DFT results

crystal & symmetry & system & measured & method & result \\
\hline
monoclinic CaCo$_{2}$O$_{4}$ & P2/m & - & - & r2SCAN meta-GGA & shear elastic modulus 96 GPa; E-modulus 242 GPa \\
WRe2Te4 & P-1 & - & - & r2SCAN+rVV10 & magnetic moment 0.0 Bohr magnetons per atom \\
orthorhombic RbPd$_{5}$Sb$_{3}$ & Cmcm & - & - & r2SCAN meta-GGA & mass density 8.32 g/cm3; energy above the lowest-energy combination of other phases -3 meV/atom; cohesion energy 3.71 eV/atom; DOS at the Fermi level 0.39 per eV per atom \\
Föppl-structure lithium peroxide & - & - & optical gap 3.0 eV (powder, 295 K, UV/Vis diffuse reflectance) & HSE06 hybrid DFT & calculated minimum direct energy gap 4.44 eV \\
tetragonal CdScTe & P4/nmm & - & - & r2SCAN+rVV10 & mass density 6.50 g/cm3; energy above the lowest-energy combination of other phases 171 meV/atom; cohesion energy 3.45 eV/atom; DOS at the Fermi level 0.66 per eV per atom \\
trigonal InGe$_{3}$Te & P3m1 & - & - & r2SCAN+rVV10 & magnetic moment 0.0 Bohr magnetons per atom \\
rhombohedral barium sulfite & R3m & - & - & a fit to the RPA's screening (on r2SCAN's bands) & range-separation parameter μ 1.37 Å⁻¹ \\
LiGe & I41/amd & - & - & r2SCAN meta-GGA & formation enthalpy -0.2 eV/atom \\
trigonal Sr$_{3}$Ca$_{2}$Pt$_{4}$Zn$_{2}$P$_{6}$ & P$\bar{3}$m1 & - & - & r2SCAN meta-GGA & bulk modulus B 90 GPa \\
tetragonal IrGaGe & P4mm & - & - & r2SCAN meta-GGA & mass density 11.42 g/cm3; cohesion energy 4.85 eV/atom; DOS at the Fermi level 0.366 per eV per atom \\
tetragonal RbHg$_{2}$GaO$_{4}$ & P4$_{2}$/n & - & - & r2SCANh & atomic volume 23 Å³ per atom \\
rhombohedral Pb$_{4}$Zr$_{3}$GeO$_{12}$ & R3m & - & - & HSE06, of the electrons alone, at long wavelengths & Δn 0.022; refractive index (RI) 2.293 \\
triclinic (C$_{2}$H$_{6}$)(CH$_{4}$)(HCl)$_{2}$(PBrF$_{2}$) & P1 & (010) face & - & r2SCAN+rVV10 & surface energy per unit area 0.1 J/m² \\
tetragonal Ac$_{2}$MnO$_{4}$ & P4$_{2}$/ncm & - & - & r2SCAN meta-GGA & largest site-resolved magnetic moment 3.95 μB; magnetisation μ$_{0M}$ 0.00 T; energy by which FM order is favored over the best competing order -73 meV per magnetic atom \\
NbV3O8 & Immm & - & - & r2SCAN+U & atomic volume 10 Å³ per atom \\
ScSbO4 & Cmmm & - & - & r2SCAN meta-GGA & percentage of the positive CTE contribution offset by negative-Grüneisen modes at room temperature (r2SCAN) 11 %; direction-averaged CLTE at room temperature (full QHA with r2SCAN) 4.2 10⁻⁶/K \\